DFT results

With DFT-PBEsol, we obtain for Mn3Ir (P63/mmc) a density of states N(E) averaged over approximately E$_F$ ± 0.2 eV of 1.070 states/eV per atom.
Calculations on Cu$_4$Ti$_3$ (I4/mmm, #139) (ε$_{biax}$ = -1.2% in the (001) plane) with PBEsol+SOC yield a density of states N(E) averaged over approximately E$_F$ ± 0.2 eV of 0.520 states/eV per atom, a largest on-site spin moment of 0.297 μ_B and a maximum absolute m$_{orb}$ over all atomic sites of 0.003 μ_B. Experiment gives unstrained Cu4Ti3 (I4/mmm) an ordered moment of 0.17 μB (single crystal, for Ti, 5 K, single-crystal neutron diffraction).
Calculations on Ni$_2$Pt$_5$Co$_2$Ru (P2/m, #10) with DFT-PBEsol yield a density of states N(E) averaged over approximately E$_F$ ± 0.2 eV of 1.246 states/eV per atom, an electron spin polarization in an energy window around E$_F$ of -37.84 %, a Voigt–Reuss–Hill shear modulus of 123.1 GPa, an E$_{VRH}$ of 319.2 GPa, a largest on-site spin moment of 1.862 μ_B and a Poisson's ratio ν$_H$ in the Hill approximation of 0.297.
Calculations on CrTi3CN (#38) (in the Ti3MoCN lattice) with DFT (r2SCAN) yield a density of states N(E) averaged over approximately E$_F$ ± 0.2 eV of 0.423 states/eV per atom, an electron spin polarization in an energy window around E$_F$ of -14.37 % and a largest on-site spin moment of 1.810 μ_B.
Calculations on Al$_6$MnBa (P4/mmm, #123) with DFT (r2SCAN) yield a density of states N(E) averaged over approximately E$_F$ ± 0.2 eV of 0.450 states/eV per atom, an electron spin polarization in an energy window around E$_F$ of -40.78 %, a Voigt–Reuss–Hill shear modulus of 23.62 GPa, an E$_{VRH}$ of 62.76 GPa, an elastic stiffness c11 of 113.7 GPa and an elastic stiffness c12 of 13.13 GPa.
Calculations on In$_2$Ag$_2$Y (I4/mmm, #139) with DFT (r2SCAN) yield a density of states N(E) averaged over approximately E$_F$ ± 0.2 eV of 0.459 states/eV per atom.
With r2SCAN+rVV10, we obtain for PdRuGe$_2$Si$_2$ (R-3m, #166) (lattice fixed to that of RuNiGe$_2$Si$_2$) a density of states N(E) averaged over approximately E$_F$ ± 0.2 eV of 0.339 states/eV per atom.
With hybrid DFT (HSE06), we obtain for DySnO (P4/nmm) (remark: not the ground state) a density of states N(E) averaged over approximately E$_F$ ± 0.2 eV of 0.166 states/eV per atom, an electron spin polarization in an energy window around E$_F$ of -2.15 % and a largest on-site spin moment of 4.934 μ_B.
Calculations on TaWSi (P-62m) with DFT-PBEsol yield a density of states N(E) averaged over approximately E$_F$ ± 0.2 eV of 0.342 states/eV per atom.
Calculations on SnCo$_6$Cr (P4/mmm, #123) with rVV10 (remark: doubtful) yield a density of states N(E) averaged over approximately E$_F$ ± 0.2 eV of 1.284 states/eV per atom, an electron spin polarization in an energy window around E$_F$ of -60.71 % and a largest on-site spin moment of 1.482 μ_B.
Calculations on Ni$_3$Pt$_2$B$_2$ (C2/m, #12) (under 3 GPa) with DFT (r2SCAN) yield a density of states N(E) averaged over approximately E$_F$ ± 0.2 eV of 0.448 states/eV per atom.
With DFT-PBEsol, we obtain for LaZnSrBaTe$_4$ (P2/m, #10) a density of states N(E) averaged over approximately E$_F$ ± 0.2 eV of 0.546 states/eV per atom, a Voigt–Reuss–Hill shear modulus of 16.93 GPa, an E$_{VRH}$ of 44.02 GPa, a Poisson's ratio ν$_H$ in the Hill approximation of 0.300, a v$_L$ (polycrystal) of 3.197 km s⁻¹ and a transverse acoustic velocity v$_T$ in polycrystalline form of 1.708 km s⁻¹.
With DFT-PBEsol, we obtain for TaNiGa (P-62m) (+1% biaxial strain in the (0001) plane) a density of states N(E) averaged over approximately E$_F$ ± 0.2 eV of 0.499 states/eV per atom, an energy difference ΔE with respect to the unstrained lattice of 1.847 meV per atom and an average in-plane stress (tensile positive) of 2.100 GPa.
With DFT-PBEsol, we obtain for Co$_3$Ir (Pm-3m, #221) (lattice fixed to that of IrPd$_3$) (remark: doubtful) a density of states N(E) averaged over approximately E$_F$ ± 0.2 eV of 1.433 states/eV per atom.
With DFT (LDA), we obtain for Lu2Co3NiSi4 (C222) a density of states N(E) averaged over approximately E$_F$ ± 0.2 eV of 0.652 states/eV per atom.
Calculations on Ta (Fd-3m, #227) with revTPSS yield a density of states N(E) averaged over approximately E$_F$ ± 0.2 eV of 1.054 states/eV per atom.